We ran WC on a 2D sheet of SnBi2Te4 (at the lattice parameters of GeBi2Te4) and found that its ionization energy is 4.87 eV.
We ran r2SCAN+rVV10 on orthorhombic silicon diselenide (under biaxial strain of +0.75% in the (001) plane) and found that its hole effective mass m_h* harmonically averaged over directions is 1.327 mₑ, its total energy per atom referenced to zero strain is 0.077 meV atom⁻¹ and its mean in-plane normal stress in the tension-positive convention is 0.181 GPa.
We ran r²SCAN on D022 NbAl3 [I4/mmm] (+1.5% shear strain between [110] and [001]) and found that its density of states N(E) averaged over approximately E_F ± 0.2 eV is 0.114 states/eV per atom, its total energy per atom referenced to zero strain is 1.280 meV atom⁻¹ and its τ_shear is 1.737 GPa.
We ran PBE+D3 on AlBNAs [P-6m2] (under 3 GPa) (remark: without LO-TO splitting) and found that its highest Γ-point phonon frequency is 970 cm^-1.
We ran PET-OMAD-S (machine-learned potential) on TiHfS4 [Cmmm] and found that its minimum optical phonon frequency ω_min at the Γ point (imaginary modes negative) is 38.88 cm^-1.
We ran PBE+D3(BJ) on digallium triselenide [R-3m] and found that its minimum optical phonon frequency ω_min at the Γ point (imaginary modes negative) is -93.51 cm^-1.
When alpha-zirconium [P63/mmc] is calculated with LDA, the density of states N(E) averaged over approximately E_F ± 0.2 eV is 1.041 states/eV per atom.
When antifluorite rubidium sulphide is calculated with r²SCAN, the minimum optical phonon frequency ω_min at the Γ point (imaginary modes negative) is 82.10 cm^-1.
We ran PBE on a 2D sheet of Sb2SeTe2 and found that its calculated lowest direct bandgap is 0.873 eV.
When Sr2IrO2S2 [Imm2] is calculated with r²SCAN, the magnetic moment per atom is 0.14 μB per atom.
When MnFeCo3Ni3 [P-4m2] is calculated with SevenNet-0 (machine-learned potential), the minimum optical phonon frequency ω_min at the Γ point (imaginary modes negative) is 84.62 cm^-1.
Measurements on Ca3GeO (Pm-3m) find a = 4.728 Å (diffraction). We ran r²SCAN on cubic antiperovskite Ca3GeO and found that its calculated density is 3.308 g/cm³, its avg. NN distance r_NN is 2.553 Å, its unit-cell parameter a is 4.715 Å and its mean bond length between the Ge site and its 12 nearest neighbours is 3.334 Å.
When Ag4AsF [R-3m] (under 2.5 GPa) is calculated with PBE+D3(BJ), the volume is 16.7 Å³/atom.
When Ga5AlN6 [R3] (under biaxial strain of -1.6% in the (0001) plane) is calculated with PBEsol, the volume is 10.9 Å³/atom.
When WTiO4 [P21/c] (-2% axial strain in the [100] direction) is calculated with PBE, the volume is 11.1 Å³/atom.
When 2H-tin(IV) sulfide [P-3m1] (under biaxial strain of -3.6% in the (0001) plane) is calculated with PBE+D3(BJ), the volume is 21.5 Å³/atom.
We ran PET-OMAD-S+D3(BJ) (machine-learned potential) on a 2D sheet of MgCdCl4 (uniaxial strain ε_yy = +1%, y in-plane and ⊥ shortest lattice vector) (remark: without LO-TO splitting) and found that its highest Γ-point phonon frequency is 325 cm^-1.
We ran PET-MAD-S 1.6 (machine-learned potential) on Ga2AsSb [Ima2] and found that its formation energy per atom is -0.31 eV per atom.
When NaLiNi2O4 [C2/m] (under biaxial strain of +2% in the (001) plane) is calculated with PBE, the spin polarization near the Fermi level is 99.35 %, the maximum site-projected spin moment is 0.738 μ_B, the total energy per atom referenced to zero strain is 5.205 meV atom⁻¹ and the mean in-plane normal stress in the tension-positive convention is 3.962 GPa.
When MgCdSn2O6 [R3] (+1.5% biaxial strain in (10-10), no Poisson relaxation) is calculated with PBEsol, the m_e* is 0.22 mₑ.
We ran LDA on WMoTe4 [P-3m1] (under biaxial strain of +0.8% in the (0001) plane) and found that its calculated lowest direct bandgap is 0.843 eV.
As measured, ScN (Fm-3m) has a volume of 11.39 Å³/atom (diffraction). When rock-salt ScN [Fm-3m] is calculated with r2SCAN+SOC, the volume is 11.4 Å³/atom.
We ran PET-OMAD-S (machine-learned potential) on LaPt5 [P6/mmm] (+0.8% uniaxial strain along [1-100]) and found that its total energy per atom referenced to zero strain is 0.657 meV atom⁻¹ and its uniaxial tensile stress (negative in compression) is 1.365 GPa.
We ran PBEsol on WC-type molybdenum monocarbide and found that its volume is 10.2 Å³/atom.